First-principles data

CaAl2Ga2O7 (P-1)
functional: r²SCAN+D3(BJ)-ATM
mean electronic relative permittivity: 2.893
long-wavelength refractive index (mean over directions): 1.701

hexagonal Ta2W3CN4 (P-6m2, No. 187), fixed Ta2Nb3CN4 cell
functional: DFT (PBEsol)
phonon-limited resistivity at 300 K: 139.4 μΩ cm

LaNi3Ag2 (Cmmm)
functional: r²SCAN+rVV10
volume: 16.5 Å³/atom

ζ′-Au5Sn, at 15 GPa
functional: DFT (r2SCAN)
change in volume: -8.481 %

rhombohedral YCd2SbO6 (R3, No. 146), strained +2.25% in shear between [0001] and [11-20]
functional: hybrid DFT (HSE06)
computed smallest direct gap: 3.526 eV
energy relative to the unstrained cell: 1.571 meV/atom
shear stress: 1.708 GPa

monoclinic Nb3Mo5 (C2, No. 5)
functional: DFT (PBEsol)
elastic Debye temperature: 420.0 K

monoclinic Na2In2OSe3 (C2, No. 5)
functional: DFT (r2SCAN)
static permittivity: 8.8

CN (Pnnm), -1.5% biaxial strain in the (010) plane
functional: PET-OMat-S (machine-learned potential)
energy relative to the unstrained cell: 11.49 meV/atom
mean in-plane stress, positive in tension: -12.43 GPa

CrWN2 (Pmm2)
functional: DFT (LDA)
energy of formation: -0.73 eV/atom

triclinic BaSrC4 (P-1, No. 2)
functional: hybrid DFT (HSE06)
remark: doubtful: it includes the strain energy of another functional's geometry
energy of mixing from BaC2 and SrC2 in the C2/c structure: 0.991 meV/atom

trigonal HfPbSe3Te (P3m1, No. 156), (0001) in-plane biaxial strain of +0.8%
functional: rVV10
remark: without LO-TO splitting
top optical phonon: 178 cm-1

rhombohedral Hg2Zn5S4Se3 (R3m, No. 160)
functional: Stillinger-Weber (force field)
volume: 22.5 Å³/atom

rhombohedral Ga3AlN3P (R3m, No. 160)
functional: HISS
computed band gap: 1.44 eV

2H-WS2 (P63/mmc)
functional: DD-PBE0
computed band gap: 1.55 eV
experiment: band gap 1.35 eV (2H, single crystal, 300 K, indirect, optical absorption)

monoclinic Sr2Ga2O5 (C2/m, No. 12)
functional: DFT (r2SCAN)
mean distance from the Ga site to its 6 nearest neighbours: 2.116 Å

orthorhombic AuAlSeTe (I2_12_12_1, No. 24)
functional: hybrid DFT (HSE06)
computed band gap: 1.18 eV

TiPdNiGa (F-43m)
functional: DFT (r2SCAN)
remark: without LO-TO splitting
top optical phonon: 229 cm-1

post-aragonite SrCO3
functional: DFT (r2SCAN)
energy of formation: -2.40 eV/atom
experiment: SrCO3 (Pnma): formation enthalpy -1218.4 kJ/mol (298 K)

rhombohedral CsIrS2 (R-3m, No. 166)
functional: DFT (PBEsol)
lowest optical phonon at the zone centre (negative if imaginary): 65.26 cm⁻¹
mean electronic relative permittivity: 9.811
long-wavelength refractive index (mean over directions): 3.132

monoclinic Ca2Nb2O7 (C2/m, No. 12)
functional: DFT (PBEsol)
volume: 15.8 Å³/atom
experiment: Ca2Nb2O7 (Pna21): volume 12.72 Å³/atom (diffraction)

AlPGeS (P3m1)
functional: r²SCAN+D3(BJ)
lattice constant a: 3.605 Å
lattice constant c: 7.774 Å
density: 3.087 g/cm³
mean distance to the nearest neighbour: 2.321 Å
mean distance from Al to its 4 nearest neighbours: 2.341 Å

orthorhombic Sr2TaNO3 (Cmcm, No. 63), (010) plane strained biaxially by -3.6%, remaining dimensions unchanged
functional: DFT (PBEsol)
remark: without LO-TO splitting
top optical phonon: 1053 cm-1

tetragonal Ru2NiAl3 (P4/mmm, No. 123)
functional: PET-OMat-S (machine-learned potential)
volume: 13.1 Å³/atom

CsK2OCl (P4/mbm), on the lattice of RbK2OCl
functional: DFT (r2SCAN)
lowest optical phonon at the zone centre (negative if imaginary): -28.99 cm⁻¹